Calculated properties

crystal & space group & functional & result & lab value \\
\hline
tetragonal AgCl2Cs & - & HSEsol & volume 30.5 Å³ per atom & AgCl2Cs (Cmcm): volume 29.84 Å³/atom (diffraction) \\
trigonal Gd2S2Te & #164 & r2SCAN+D3 & largest atomic moment 6.97 μB; magnetisation 0.00 T; lead of parallel spins over the best other order -3 meV per magnetic atom & - \\